Simulation summary

Compound  Space group  System  Functional  Calculated lowest direct band-gap energy E_dir [eV]  measured
(100)-oriented Al3 As3 In2 P2 surface  C2  film 13.6 angstroms in thickness  hybrid DFT (HSE06)  1.891  -
As2 Mg1 Sn2  -  film with its surfaces parallel to the (11-20) planes, thickness ≈ 8 Å, indices referred to the ordered cell, Pb substituted for the outermost Sn  hybrid DFT (HSE06)  0.388  -
(11-20)-oriented Al1 B1 N2 surface  R3m  film 8.5 angstroms in thickness  GW (G0W0@r²SCAN)  4.574  -
TlHgCl3  Pnma  (100) surface, 9.1 Å film  DFT-LDA  2.683  bulk TlHgCl3 (Pnma): band gap = 2.74 eV (single crystal, 292 K, optical absorption edge)